Calculated properties

According to HSE06+D3(BJ), In5P2As2Sb (space group I-4m2, #119) has a theoretical E_g^dir of 0.585 eV. At the DFT-PBE level, Na2ClF (space group P4/mmm, #123) shows a VRH shear modulus G of 18.16 GPa, a Young's modulus (Voigt–Reuss–Hill average) of 45.20 GPa, a c11 of 53.90 GPa, a c12 of 19.88 GPa and a c13 of 13.62 GPa. At the r2SCAN+D4 level, sulfur (S) (space group P3221, #154) (+1.5% biaxial strain in the (0001) plane) shows a CBM effective mass of 0.70 mₑ. According to DFT-PBEsol, Ni4GeSi3 (space group Pm, #6) (+1% biaxial strain in the (001) plane) has a DOS within ~0.2 eV of E_F of 0.268 states/eV per atom. At the DFT-PBEsol level, Co3Ni3PdZn (space group P4mm) shows an average volume per atom of 11.3 Å³/atom. According to SevenNet-l3i5 (machine-learned potential), ZrO2 (space group P42/nmc) (+3.6% biaxial strain in the (001) plane, other dimensions held) (remark: without LO-TO splitting) has a highest Γ-point phonon frequency of 583 1/cm. In the lab, unstrained ZrO2 (tetragonal, P42/nmc) shows a highest zone-centre phonon of 648 cm⁻¹ (powder, Raman spectroscopy). According to PET-OMAD-S (machine-learned potential), In3Ga2ScN6 (space group P3m1, #156) has a lowest zone-centre optic mode frequency (negative when imaginary) of 46.63 1/cm. According to DFT-r2SCAN, A-type lanthanum oxide (-1.5% biaxial strain in the (0001) plane) has a ΔE vs. the undeformed cell of 5.569 meV atom⁻¹ and a mean in-plane normal stress in the tension-positive convention of -3.691 GPa.